Calculated properties

At the AM05 level, RbCaBr$_2$I (space group Pmma, no. 51) (remark: without LO-TO splitting) shows a highest zone-center phonon frequency of 213 cm-1.

According to MACE-MPA-0 (machine-learned potential), yttrium gallium nitride (YGa$_5$N$_6$) (space group Cm, no. 8) (remark: without LO-TO splitting) has a highest zone-center phonon frequency of 650 cm-1.

At the GFN1-xTB (tight binding) level, In3GaP4 (space group R3m) (remark: without LO-TO splitting) shows a highest zone-center phonon frequency of 362 cm-1.

According to GGA-PBEsol, lithium iron phosphide (LiFeP) (space group P4/nmm, no. 129) (uniaxially strained by +3% along [001]) (remark: without LO-TO splitting) has a highest zone-center phonon frequency of 422 cm-1.

At the GGA-PBEsol level, vanadium cobalt silicide (VCoSi) (space group F-43m, no. 216) (remark: without LO-TO splitting) shows a highest zone-center phonon frequency of 373 cm-1.

At the GGA-PBEsol level, BaLaAlO4 (space group I4mm) (remark: without LO-TO splitting) shows a highest zone-center phonon frequency of 597 cm-1.

At the GGA-PBE level, a two-dimensional (2D) nanosheet of PtS$_2$ (platinum disulfide) (remark: without LO-TO splitting) shows a highest zone-center phonon frequency of 325 cm-1.

According to rev-vdW-DF2, BiNbTe4 (space group P-6m2) (remark: without LO-TO splitting) has a highest zone-center phonon frequency of 220 cm-1.

According to GGA-PBE, indium aluminum nitride (InAl$_5$N$_6$) (space group P31m, no. 157) (remark: without LO-TO splitting) has a highest zone-center phonon frequency of 744 cm-1.

At the PET-MAD-S 1.6 (machine-learned potential) level, the Au-Cu-Sn compound AuCu$_3$Sn$_4$ (space group C2, no. 5) (remark: without LO-TO splitting) shows a highest zone-center phonon frequency of 231 cm-1.

At the PET-OMat-S (machine-learned potential) level, magnesium zinc sulfide (MgZn$_3$S$_4$) (space group P3m1, no. 156) ((0001) biaxial strain, ε$_∥$ = +1.5%, ε$_⊥$ = 0) (remark: without LO-TO splitting) shows a highest zone-center phonon frequency of 367 cm-1.

At the PET-OMAD-S+D3(BJ) (machine-learned potential) level, GaN (gallium nitride) ((10-10) biaxial strain, ε$_∥$ = +2.4%, ε$_⊥$ = 0) (remark: without LO-TO splitting) shows a highest zone-center phonon frequency of 639 cm-1. As measured, unstrained GaN (P63mc) has a highest zone-centre phonon of 692 cm⁻¹ (300 K, inelastic x-ray scattering).

At the PET-OMat-S (machine-learned potential) level, In$_2$Ga$_2$SbAs$_3$ (space group R3m, no. 160) (remark: without LO-TO splitting) shows a highest zone-center phonon frequency of 239 cm-1.

According to PET-OMat-S (machine-learned potential), cadmium zinc telluride (Cd$_3$ZnTe$_4$) (space group P-43m, no. 215) (remark: without LO-TO splitting) has a highest zone-center phonon frequency of 153 cm-1.

According to CHGNet 0.3.0 (machine-learned potential), SnGeO$_4$ (space group Cmmm, no. 65) (remark: without LO-TO splitting) has a highest zone-center phonon frequency of 734 cm-1.

At the PBEsol+D3(BJ) level, zinc-blende InP (space group F-43m) (remark: without LO-TO splitting) shows a highest zone-center phonon frequency of 306 cm-1. As measured, it has a highest zone-centre phonon of 308.2 cm⁻¹ (zincblende, 4.2 K, quoted from earlier work).